DFT results

* orthorhombic Cr7C3(101) surface, spin-restricted: DFT-PBEsol surface energy σ 3.32 J m-2
* SnSe5 (tin selenide) (space group No. 12): a fit to the RPA's screening (on r²SCAN's bands) inverse screening length 1.21 Å⁻¹
* AuTa11N12 (gold tantalum nitride) (space group No. 155): DFT-r2SCAN compression modulus 334 GPa
* Hg2Cd3SeS4 (space group I-4m2): HSEsol volume 25.4 Å3/atom
* Ba7Ga32SnO56 (barium gallium tin oxide) (space group No. 5): DFT-HSE06 calculated band gap with SOC 3.64 eV
* Ag2ZnIn2S5 (silver zinc indium sulfide) (space group No. 8): an optimally tuned hybrid with spin-orbit coupling calculated E_g 1.63 eV
* Cs2GeCl6 (space group No. 225): r²SCANh volume 30.6 Å3/atom; vs lab value: volume 29.56 Å³/atom (diffraction)
* Fe19Si12O48 (space group No. 2): r²SCAN+U compression modulus 134 GPa